First-principles data

PET-OMat-S (machine-learned potential) run on ScSnTe (P4/nmm, No. 129), at p = 4 GPa finished: lowest optical-branch frequency at the BZ center (negative for an imaginary mode) = 52.48 cm⁻¹
SevenNet-0 (machine-learned potential) run on Na6AgAuO2 (P-6m2, No. 187) finished: lowest optical-branch frequency at the BZ center (negative for an imaginary mode) = 24.19 cm⁻¹
OFR2 run on TaPd2 (Immm, No. 71), under uniaxial strain of -0.75% in the [001] direction finished: volume per atom = 15 Å3/atom; vs observed: unstrained TaPd2 (Immm): volume 15.36 Å³/atom (diffraction)
r2SCAN run on Ba2CuAuO4 (P4/mmm, No. 123) finished: E_form = -1.8 eV atom⁻¹
PBEsol run on ScInW2O8 (P-3m1, No. 164) finished: E_form = -2.3 eV atom⁻¹
LDA+U run on MgMnTeO6 (P312) (remark: not the ground state) finished: lowest optical-branch frequency at the BZ center (negative for an imaginary mode) = 177.9 cm⁻¹
BEEF-vdW run on TaPt (Cmcm, No. 63), ε_biax = -3% in the (010) plane (remark: doubtful) finished: energy difference ΔE with respect to the unstrained lattice = 32.44 meV per atom
r2SCAN run on C49 ZrSi2, under uniaxial strain of +3% in the [100] direction finished: DOS near E_F (about ±0.2 eV) = 0.257 states/eV per atom, energy difference ΔE with respect to the unstrained lattice = 9.469 meV per atom, uniaxial stress (+ tensile, − compressive) = 5.944 GPa
Stillinger-Weber (force field) run on CdZn3S3Se (R3m, No. 160) finished: C44 = 33.49 GPa, Poisson's ratio from the Hill-averaged bulk and shear moduli = 0.302, polycrystalline longitudinal elastic wave velocity v_l = 5.256 km/s, transverse acoustic velocity v_T in polycrystalline form = 2.798 km/s, Θ_D (elastic) = 333.1 K
r2SCAN run on CaIn2PbI6 (R3, No. 146) finished: D_calc = 4.553 g/cc, mean NN distance = 3.215 Å, a = 8.503 Å, c lattice constant = 21.64 Å, mean separation ⟨d⟩ between iodine and its 4 closest neighbors = 3.350 Å
PBEsol run on WNi3Mg2 (P4/mmm) finished: volume per atom = 13 Å3/atom
r2SCAN+D3(BJ) run on HfSe2Br2 (C2/m, No. 12) finished: hole effective mass (harmonic mean over directions) = 1.556 m_0